MS2 run on TiWTaC3 (P3m1) (remark: doubtful: it includes the strain energy of another functional's geometry) finished: formation enthalpy = -0.45 eV per atom
HSEsol run on BaBrI, sheet finished: theoretical bandgap energy = 5.53 eV
PBE run on Sr2GeTe3 (P-3m1) finished: formation enthalpy = -1.23 eV per atom
PBE run on NbMoN2 (Pmm2) finished: mean atomic volume = 10.5 A^3/atom
r2SCAN run on LaMnGa2 (P4/mmm), -1.2% (001) biaxial strain finished: net magnetic moment μ = 0.88 μB per atom
PBEsol run on RuAl2 (I4/mmm), pressurized to 5 GPa (remark: without LO-TO splitting) finished: highest phonon wavenumber at q = 0 (without LO–TO splitting) = 464 1/cm
LDA run on CdI2-type IrTe2, +1% (0001) biaxial strain finished: theoretical bandgap energy = 0.00 eV; vs experiment: unstrained IrTe2 (C2/m): band gap 0 eV (a metal, no gap)
PET-OMat-S (machine-learned potential) run on B3AsSb2 (I-4m2) finished: formation enthalpy = 0.30 eV per atom
PBE+D3(BJ) run on ordered Mo0.25W0.75S2 (Imm2), -1% (010) biaxial strain finished: mean atomic volume = 17.1 A^3/atom
HSE06@PBE run on GeSi2O6 (C222) finished: theoretical bandgap energy = 6.72 eV
PBE run on AuSn8Sb (C222), +2.25% (001) biaxial strain finished: mean atomic volume = 28.9 A^3/atom
PBE run on RbO3I (R3m) finished: ρ_calc = 4.356 g cm⁻³, average nearest-neighbour interatomic distance = 2.092 Å, length of lattice vector a = 6.473 Å, lattice parameter c = 8.207 Å, average I-site bond length (3 nearest neighbors) = 1.837 Å; vs experiment: density 4.471 g/cm³ (305 K), a = 6.413 Å
PBEsol run on YZn (Pm-3m), same cell size and shape as YCu finished: density of states within about 0.2 eV of the Fermi energy = 1.161 states/eV per atom, average band velocity magnitude at EF = 2.736 10⁵ m/s, Voigt–Reuss–Hill shear modulus = 39.37 GPa, isotropic Young's modulus in the Voigt–Reuss–Hill (VRH) scheme = 103.0 GPa, C11 = 119.2 GPa, C12 = 74.29 GPa; vs experiment: unstrained YZn (Pm-3m): C11 94 GPa, C12 46.5 GPa (single crystal, single-crystal measurement)
r2SCAN run on CuSe (F-43m), on the lattice of CuS (remark: without LO-TO splitting) finished: highest phonon wavenumber at q = 0 (without LO–TO splitting) = 280 1/cm; vs experiment: unstrained CuSe (hexagonal CuSe, P63/mmc): highest zone-centre phonon 262 cm⁻¹ (powder, micro-Raman spectroscopy)
PBEsol run on AgCuIn4 (I422), -2% (110) biaxial strain finished: lattice strain perpendicular to the (110) planes = 2.205 %
PBE0@PBE run on LaAgSeTe (P2_1/c), same cell size and shape as LaAgSTe finished: theoretical Eg (direct) = 1.984 eV
HSE06@PBE run on AuAlCl4 (C2/m), pressurized to 3 GPa finished: theoretical bandgap energy = 2.84 eV
r2SCAN run on ordered Mg0.5Cd0.5S0.5Se0.5 (P3m1) (remark: without LO-TO splitting) finished: highest phonon wavenumber at q = 0 (without LO–TO splitting) = 307 1/cm
PBEsol run on Ta3WMo4N4 (P4mm) finished: length of lattice vector a = 3.058 Å, lattice parameter c = 15.49 Å, ρ_calc = 13.37 g cm⁻³, average nearest-neighbour interatomic distance = 2.159 Å, minimum distance from W to its nearest neighbors = 2.185 Å, maximum distance from W to its first-shell neighbors = 2.208 Å
PBE run on Cu2Al3 (P-3m1) finished: mean atomic volume = 15.0 A^3/atom
PBE run on In2GaP3 (P3m1) finished: mean atomic volume = 24.6 A^3/atom
MS2 run on MgCdW2O8 (P2), +2.4% uniaxial strain along [001] finished: theoretical bandgap energy = 3.27 eV
r2SCAN run on ZnGa2 (P4/mmm) (remark: doubtful: it includes the strain energy of another functional's geometry) finished: formation enthalpy = 0.08 eV per atom
PBE0 run on YYbAl2O6 (P-3m1), under +3.6% shear between [1-100] and [0001] (remark: 4f levels left out) finished: theoretical bandgap energy = 6.13 eV